When Ta (P-421m) is measured, the volume is 18.34 Å³/atom (diffraction). With PET-OMat-S (machine-learned potential), we obtain for ω-tantalum metal a volume of 18.7 Å³/atom.
With MACE-MPA-0 (machine-learned potential), we obtain for BaO₆SrTiZr (#216) a volume of 13.8 Å³/atom.
With AM05, we obtain for Rh2CdSn (Fm-3m) a volume of 16.0 Å³/atom.
With DFT-PBEsol, we obtain for Hf2ZrNbO8 (Amm2) a volume of 10.8 Å³/atom.
With DFT-PBE, we obtain for GaIn₃O₆ (#8) (+1.6% biaxial strain in the (001) plane) a volume of 13.6 Å³/atom.
With DFT (LDA), we obtain for CaO₆SrTiZr (#82) (-1% uniaxial strain along [100]) a volume of 11.9 Å³/atom.
Calculations on Ga4Al3NAs6 (R3m) (at 1.5 GPa) with GFN1-xTB (tight binding) yield a volume of 20.9 Å³/atom.
With PET-OMat-S (machine-learned potential), we obtain for Hg₄S₇SeZn₄ (#156) a volume of 23.9 Å³/atom.
With PET-OMAD-S+D3(BJ) (machine-learned potential), we obtain for MgO₂Zn (#156) (+1% biaxial strain in the (10-10) plane) a volume of 11.7 Å³/atom.
Calculations on Zn8S2Se3Te3 (Pmm2) with DFT-PBE yield a volume of 22.0 Å³/atom.
With DFT-PBE, we obtain for Hf2Ti2Ni4Si7 (I4/mmm) a volume of 13.6 Å³/atom.
Experimentally, unstrained WO3 (P21/c) has a volume of 13.24 Å³/atom (diffraction). With DFT-PBE, we obtain for tungsten(VI) oxide (#61) (+2% uniaxial strain along [001]) a volume of 14.4 Å³/atom.
With PET-OMAD-S+D3(BJ) (machine-learned potential), we obtain for AlAsGa₃P₃ (#160) a volume of 20.2 Å³/atom.
Calculations on MgMn6Sn6 (P6/mmm) (+1% biaxial strain in the (0001) plane) with MACE-MPA-0 (machine-learned potential) yield a volume of 18.5 Å³/atom.
Calculations on BaSrZr2O6 (Amm2) (+1% uniaxial strain along [001]) with SevenNet-l3i5 (machine-learned potential) yield a volume of 15.2 Å³/atom.
When GeS2 (I-42d) is measured, the volume is 22.88 Å³/atom (diffraction). Calculations on germanium(IV) sulfide (#154) with MACE-MPA-0 (machine-learned potential) yield a volume of 24.2 Å³/atom.
Calculations on LuGa2AlO6 (R3) with DFT-PBEsol yield a volume of 10.3 Å³/atom.
In the lab, GeLi8O6 (P63cm) shows a volume of 9.37 Å³/atom (diffraction). With DFT (LDA), we obtain for GeLi₈O₆ (#185) a volume of 8.8 Å³/atom.
Calculations on Br₃Ca₂Cl (#6) (-1.2% uniaxial strain along [001]) with DFT-PBEsol yield a volume of 30.7 Å³/atom.
Calculations on Ga₃InN₄ (#8) with GFN1-xTB (tight binding) yield a volume of 13.9 Å³/atom.
With DFT-PBE, we obtain for Al₃CNi₉ (#123) (-2.4% biaxial strain in the (001) plane) a volume of 10.9 Å³/atom.
Measurements on Co (P63/mmc) at ambient pressure find a volume of 11.07 Å³/atom (diffraction). Calculations on α-cobalt (#194) (at 20 GPa) with AM05 yield a volume of 9.6 Å³/atom.
Calculations on ZrTiN2 (C2/m) (-3% uniaxial strain along [001]) with DFT-r2SCAN yield a volume of 10.7 Å³/atom.
Calculations on Pb₅Si₆ (#15) (at 6 GPa) with DFT-PBEsol yield a volume of 21.4 Å³/atom.
Calculations on AlB₃P₄ (#44) with PET-OMat-S+D3(BJ) (machine-learned potential) yield a volume of 17.5 Å³/atom.
Calculations on CaO₆Pb₂Sr (#123) with DFT-PBE yield a volume of 16.1 Å³/atom.
With GFN1-xTB (tight binding), we obtain for WMoS3Se (P3m1) (remark: doubtful: it relaxed to a cell whose proportions differ from the given one's by over 8%) a volume of 17.7 Å³/atom.
Experimentally, unstrained Na2ZnBr4 (Pnma) has a volume of 29.81 Å³/atom (diffraction). Calculations on Na2ZnBr4 (Pnma) (-1.6% biaxial strain in the (001) plane) with DFT-PBEsol yield a volume of 28.8 Å³/atom.
With TPSS, we obtain for Al₂AsSb (#115) a volume of 26.4 Å³/atom.
Calculations on IrMn₂Pd (#123) with PET-OMat-S (machine-learned potential) (remark: not the ground state) yield a volume of 14.7 Å³/atom.
Calculations on AgCl₂Cu (#115) with PBE+D3 (remark: doubtful: it relaxed to a cell whose proportions differ from the given one's by over 8%) yield a volume of 19.8 Å³/atom.
With DFT-r2SCAN, we obtain for BaMoS4 (I41/a) (-1% uniaxial strain along [001]) a volume of 28.5 Å³/atom.